Simulation summary

- AuCu2AsS4 (P-42m): DFT (PBE) energy of formation -0.08 eV/atom
- SiSSe (P3m1), free-standing 2D crystal, number of layers: 2: r2SCAN+D3(BJ) hole mass (harmonic mean over directions) 0.402 m_e
- cesium fluorosilicate (Fm-3m), neutral Cu interstitial defect, 36-atom host supercell: rSCAN computed widest gap near the Fermi level 2.183 eV, computed gap between filled and empty levels 1.018 eV
- Ca3GeO (Imma), neutral O vacancy, 30-atom cell: HSE06@PBE computed widest gap near the Fermi level 0.849 eV, computed gap between filled and empty levels 0.849 eV; vs experiment: Ca3GeO (Imma): optical gap = 0.8 eV (from a Tauc plot for a direct gap, at room temperature, by diffuse reflectance, on a pressed powder)
- Ti2ZrCN2 (I4mm), P substituting for N (next to 2 Ti and 4 Zr), site fraction 1/10: PET-OMat-S (machine-learned potential) substitution energy 3.99 eV
- Mg5Zn2O7 (C2/m), (100) surface, 9.4 Å film: HSE06@PBE computed smallest direct gap 4.480 eV
- Sb2Te3 (R-3m), neutral Te vacancy (3-fold site), under -1% of biaxial strain in the (0001) plane, 35-atom cell: PBE+D3(BJ) mean outward shift of the defect site's first shell of neighbours -0.205 Å, largest shift of a host atom 0.221 Å
- WMo2 (C2/m), (010) slab, t_film = 8.9 Å: DFT (PBEsol) density of states within about 0.2 eV of the Fermi level 0.874 states/eV per atom
- VNbO4 (Imm2), F substituting for O (next to 1 Nb and 2 V), 6.25% F: DFT (PBEsol) lattice constant a 3.940 Å, lattice constant b 6.067 Å, lattice constant c 8.952 Å, mean distance from the doped site to its 3 nearest neighbours 2.131 Å, change in volume per atom 1.603 %
- HfZr3CN3 (I4mm), O substituting for N (next to 1 Hf and 5 Zr), 8.33% O-doped: DFT (r2SCAN) density of states within about 0.4 eV of the Fermi level 0.252 states/eV per atom
- RhCu (P-6m2): SevenNet-0 (machine-learned potential) bulk modulus 196 GPa
- cesium cadmium triiodide (Pm-3m): DFT-LDA volume 40.0 Å³/atom
- ordered In0.5Ga0.5Bi (P4_2/nmc), (001) slab, t_film = 19.7 Å: rSCAN work function 4.62 eV
- NiIrSi2 (Pmn21), (100) surface, 6.9 Å film: DFT (r2SCAN) mean distance to the nearest neighbour 2.285 Å, distance between the film's outermost nuclei 5.037 Å, shortest distance between two atoms 2.221 Å
- ordered WS1.5Se0.5 (Pmn2_1), free-standing 2D crystal, 1-layer-thick film: hybrid DFT (HSE06) (remark: doubtful) electron affinity 3.74 eV
- marcasite-type osmium diantimonide, Ta substituting for Os, site fraction 1/8: DFT (r2SCAN) lattice constant a 6.014 Å, lattice constant b 6.796 Å, lattice constant c 3.244 Å, mean distance from the doped site to its 6 nearest neighbours 2.756 Å, change in volume per atom 1.956 %
- ordered Al0.5Ga0.5As (Cm): MS2 energy of mixing from GaAs and AlAs in the P63mc structure 1.342 meV/atom
- ordered Cd0.2Hg0.8Te (R3m): DFT (PBEsol) volume 34.7 Å³/atom
- PbGeSe2 (Pmc2_1): rVV10 bulk modulus 32 GPa
- Zn2GeS4 (I-42m), (101) slab, t_film = 14.0 Å: DFT-LDA ionization energy 6.39 eV
- B3N2P (P3m1), S substituting for N (site 2 of 2), site fraction 1/8: PW91 (remark: doubtful: it includes the strain energy of another functional's geometry) substitution energy 3.36 eV
- Al5BN6 (R3), Fe substituting for Al (site 3 of 3), site fraction 1/20: DFT (PBEsol) net spin moment of the cell 5.001 μB, largest spin moment on one atom 3.659 μB
- ordered GaAs0.5Sb0.5 (P3m1), (11-20) slab, t_film = 4.2 Å: DFT (PBE) surface energy 0.33 J/m2
- ordered MoSe0.5Te1.5 (P3m1), neutral Te-site vacancy (site 1 of 3), 24-atom host supercell: r2SCAN+rVV10 computed widest gap near the Fermi level 0.240 eV, computed gap between filled and empty levels 0.240 eV
- mäkinenite (nickel selenide), (11-20) slab, t_film = 14.8 Å: DFT (PBEsol) density of states within about 0.2 eV of the Fermi level 0.502 states/eV per atom
- Lu2Pd2In (P4/mbm), (100) slab, t_film = 7.6 Å: DFT (PBEsol) work function 3.45 eV
- Y4MgZnSe8 (F-43m): DFT (PBE) energy of formation -1.63 eV/atom
- In3GaScAlN6 (Cm): AM05 hole mass (harmonic mean over directions) 0.409 m_e, energy of mixing from In3GaAl2N6 and In3GaSc2N6 in the Cm structure -0.094 meV/atom
- PbSnSeTe (R3m), (11-20) slab, t_film = 6.7 Å: DFT (PBE) ionization energy 4.48 eV
- SnPtSe4 (P-3m1): PBE+D3(BJ) lattice constant a 3.812 Å, lattice constant c 10.74 Å
- Mg2CdZnO4 (Cm), neutral Mg antisite on the Cd site, 32-atom cell, chemical potentials of the pure elements: RPBE (remark: doubtful: it includes the strain energy of another functional's geometry) defect formation energy -3.70 eV
- Sc3InN4 (Cmmm), Sn substituting for In, 1 in 4: DFT-LDA lattice constant a 6.283 Å, lattice constant b 8.971 Å, lattice constant c 3.166 Å, mean distance from the doped site to its 6 nearest neighbours 2.219 Å, change in volume per atom -0.402 %